Q: What does r²SCAN give for BrCs2F6Fe (#139) (non-spin-polarized)?
A: The lattice parameter a is 6.924 angstrom, the lattice parameter c is 7.911 angstrom, the crystallographic density Dx is 4.514 g/cm3 and the mean nearest-neighbor separation is 2.150 angstrom.

Q: What does mBEEF give for strontium copper tungstate (#12)?
A: The maximum site-projected spin moment is 0.714 μB.
In the lab, Sr2CuWO6 (I4/m) shows an ordered moment of 0.57 μB (for Cu, 3 K, high-flux neutron powder diffraction).

Task: estimate the r²SCAN result for BaSiN2O8 (C2/m).
Answer: V/N 10.7 Å³/atom

Task: estimate the LDA result for AuBr2ClK2Rb2 (#10) (+2.4% biaxial strain parallel to (001)).
Answer: calculated VBM–CBM gap 3.16 eV

Task: estimate the mBEEF result for HfSiTi (#129).
Answer: electronic density of states near the Fermi level (within about 0.2 eV) 0.694 states/eV per atom

Task: estimate the r²SCAN result for tin(II) telluride (#216).
Answer: absorption edge at α = 10 μm⁻¹ 1.001 eV, reflectance at 589 nm 30.24 %, refractive index at a wavelength of 589 nm 3.041, extinction coefficient k at 589 nm 1.052, refractive index at a wavelength of 193 nm 0.834 and extinction coefficient k at 193 nm 1.694
Experimentally, SnTe (Fm-3m) has a refractive index of 6.5.

Task: estimate the PET-OMat-S (machine-learned potential) result for Co5MoTiW (#38).
Answer: min. optical phonon freq. at Γ (imag. as negative) 70.80 cm-1

Task: estimate the r²SCAN result for Co2Ga2Ge (#164) (-2% biaxial strain parallel to (0001)).
Answer: V/N 12.9 Å³/atom

Task: estimate the PBEsol result for Mo2Si4TaTi (#25) (+1.2% biaxial strain parallel to (100)).
Answer: direction-averaged in-plane stress σip (positive for tension) 3.324 GPa

Q: What does PBEsol give for F6HfTa (#225) (remark: doubtful: a missing or small moment may come from starting with too little spin, or none)?
A: The electronic density of states near the Fermi level (within about 0.2 eV) is 1.007 states/eV per atom.

Task: estimate the r²SCAN result for Ge2Ir2U (#139) (+2% biaxial strain parallel to (001)) (remark: not the ground state).
Answer: net magnetic moment μ 0.52 μ_B/atom

Task: estimate the PET-MAD-S 1.6 (machine-learned potential) result for TaV2C2 (R-3m).
Answer: heat of formation -0.64 eV/atom

Q: What does PET-OMat-S (machine-learned potential) give for Co6HfSn (#123)?
A: The elastic stiffness c44 is 95.72 GPa and the Voigt-Reuss-Hill Poisson ratio ν_VRH is 0.338.

Task: estimate the GW (G0W0 from PBE) result for silica (#180).
Answer: calculated VBM–CBM gap 8.74 eV
Experiment gives SiO2 (phase not stated) a band gap of 9.0 eV (300 K).

Q: What does MACE-MPA-0 (machine-learned potential) give for Cr2GaN (R-3m) (remark: without LO-TO splitting)?
A: The highest-frequency Γ mode without LO–TO splitting is 434 cm-1.

Q: What does PBEsol give for BaO7Ti2Zr (#5) (remark: doubtful)?
A: The hole eff. mass (directional harmonic avg.) is 2.962 m₀.

Task: estimate the TPSS result for strontium lanthanum gallate (#107).
Answer: me* 0.65 m₀

Task: estimate the PET-MAD-S 1.6 (machine-learned potential) result for ordered CaTe0.5Se0.5 (#123).
Answer: V/N 27.1 Å³/atom

Task: estimate the SevenNet-0 (machine-learned potential) result for Mo3W4 (#166).
Answer: min. optical phonon freq. at Γ (imag. as negative) 50.51 cm-1

Q: What does r²SCAN give for MgSe2Sn (#12)?
A: The average distance from the Sn site to its 6 nearest neighbors is 2.973 angstrom.

Task: estimate the PBEsol result for silicon mononitride (#58).
Answer: bulk modulus B0 157 GPa

Task: estimate the r²SCAN result for K4Au4SnSi (C2).
Answer: V/N 28.1 Å³/atom

Q: What does v2-sregTM give for La2RhPt3Sn4 (P-4m2)?
A: The electronic density of states near the Fermi level (within about 0.2 eV) is 0.638 states/eV per atom.

Q: What does PBEsol give for MoIrCo6 (P4/mmm)?
A: The electronic density of states near the Fermi level (within about 0.2 eV) is 1.360 states/eV per atom and the maximum site-projected spin moment is 1.067 μB.